Computed values

We ran DFT-PBEsol on rock-salt LiH (remark: without LO-TO splitting) and found that its ω_max(Γ) is 622 cm-1. Experimentally, LiH (Fm-3m) has a highest zone-centre phonon of 590.4 cm⁻¹ (zone-centre TO phonon).
When L12 TiPd3 is calculated with EAM (force field) (remark: without LO-TO splitting), the ω_max(Γ) is 249 cm-1.
When D022 TiAl3 (I4/mmm) is calculated with PET-OMat-S (machine-learned potential) (remark: without LO-TO splitting), the ω_max(Γ) is 340 cm-1.
We ran DFT-PBEsol on InBPSb (P3m1) (remark: without LO-TO splitting) and found that its ω_max(Γ) is 658 cm-1.
We ran DFT-PBEsol on Ga2AlP2Sb (Cm) (remark: without LO-TO splitting) and found that its ω_max(Γ) is 424 cm-1.
We ran MACE-MPA-0 (machine-learned potential) on WGeSi (I4mm) (remark: without LO-TO splitting) and found that its ω_max(Γ) is 302 cm-1.
We ran GFN1-xTB (tight binding) on In2GaN3 (P-3m1) (+2% biaxial strain in the (0001) plane) (remark: without LO-TO splitting) and found that its ω_max(Γ) is 349 cm-1.
We ran DFT-PBEsol on Ni3SnIn2 (P-6m2) (remark: without LO-TO splitting) and found that its ω_max(Γ) is 253 cm-1.
We ran DFT-PBEsol on wurtzite CdSe (P63mc) (remark: without LO-TO splitting) and found that its ω_max(Γ) is 184 cm-1.
We ran DFT-PBEsol on MoVC2 (R-3m) (remark: without LO-TO splitting) and found that its ω_max(Γ) is 713 cm-1.
When AlB2N2P (P3m1) is calculated with DFT-PBEsol (remark: without LO-TO splitting), the ω_max(Γ) is 1039 cm-1.
When HfNbCN (P3m1) is calculated with PET-MAD-S 1.6 (machine-learned potential) (remark: without LO-TO splitting), the ω_max(Γ) is 699 cm-1.
We ran DFT (LDA) on CdPbSe2 (P-4m2) (remark: without LO-TO splitting) and found that its ω_max(Γ) is 170 cm-1.
We ran MACE-MPA-0+D3(BJ) (machine-learned potential) on MgLi2O2 (P-3m1) (remark: without LO-TO splitting) and found that its ω_max(Γ) is 586 cm-1.
We ran PET-OMAD-S (machine-learned potential) on WC-type NbN (remark: without LO-TO splitting) and found that its ω_max(Γ) is 540 cm-1.
When hcp Ag (P63/mmc) (at 4.5 GPa) is calculated with DFT-PBEsol (remark: without LO-TO splitting), the ω_max(Γ) is 190 cm-1.